FeB-type YNi in #62 | LAK | volume: 21.2 Å³/atom [experiment: volume = 20.34 Å³/atom (diffraction)]
ScNi2 in Fd-3m | rev-vdW-DF2 | length of lattice vector a: 6.861 Å [experiment: a = 6.906 Å (diffraction)]
TlCl in #221 | B3LYP | length of lattice vector a: 3.976 Å [experiment: a = 3.84 Å]
SrMn2As2 in #164 | AM05 | volume: 21.2 Å³/atom
alpha-As2Te3 in C2/m | PBE, Reuss's bound, as under hydrostatic pressure | B0: 10 GPa [experiment: bulk modulus = 24 GPa (powder, high-pressure X-ray diffraction)]
AlB2-type ScB2 in P6/mmm | PBE+D3 | volume: 9.8 Å³/atom [experiment: volume = 10.08 Å³/atom (diffraction)]
BaTi4O9 in #59 | BLYP | volume: 13.1 Å³/atom
Rb2ZrF6 in P-3m1 | r2SCAN+rVV10 (remark: the highest polar mode's) | long-wavelength transverse optical (TO) phonon frequency: 505 cm⁻¹
Tl2O in R-3m | HSEsol | formation energy per atom: -0.49 eV/atom [experiment: formation enthalpy = -42.8 kcal/mol]
ZrSiO4 in #141, at the r²SCAN equilibrium geometry | LC-ωPBE | calculated minimum direct band gap: 12.65 eV
Sc2Al in P63/mmc | revTPSS | formation energy per atom: -0.36 eV/atom
HfGeO4 in #88 | r2SCANh | formation energy per atom: -2.85 eV/atom
CeNiC2 in Amm2 | PBEsol | formation energy per atom: -0.25 eV/atom
Ca2Fe2O5 in #62 | r2SCAN+D4 | formation energy per atom: -2.45 eV/atom [experiment: formation enthalpy = -2.4636 eV/atom (298 K)]
orthorhombic CuGeO3 in #51 | r2SCAN0 | local spin moment on Cu: 0.80 μB
3R-AgInO2, at the r²SCAN equilibrium geometry | HSE06 | calculated E_gap: 1.62 eV [experiment: optical gap = 1.9 eV (optical onset)]
cubanite (CuFe2S3) in #62 | B3LYP | B0: 59 GPa [experiment: bulk modulus = 55.3 GPa (orthorhombic cubanite, single crystal, 300 K, single-crystal X-ray compression)]
lacunar spinel AlV4S8 in #216 | vdW-DF2 | formation energy per atom: -1.11 eV/atom
alpha-CdSO4 | r2SCAN | formation energy per atom: -1.53 eV/atom [experiment: formation enthalpy = -926.17 kJ/mol (298 K)]
D023 HfAl3 in #139 | BLYP | formation energy per atom: -0.39 eV/atom [experiment: formation enthalpy = -148 kJ/mol (powder, 300 K, high-temperature direct drop calorimetry)]
Ru | r2SCAN+D3 | volume: 13.3 Å³/atom [experiment: volume = 13.55 Å³/atom (diffraction)]
rock salt BaO in #225 | PBE+D3 | elastic stiffness constant C33: 128 GPa | elastic stiffness constant C44: 34.5 GPa | elastic stiffness constant C66: 34.5 GPa [experiment: C44 = 34 GPa (NaCl structure)]
Zn2MoO4(SeO3) in #4 | PBE0 | calculated E_gap: 6.14 eV
chalcopyrite CuGaSe2 in #122 | HSE06 | volume: 22.2 Å³/atom [experiment: volume = 21.76 Å³/atom (293 K, diffraction)]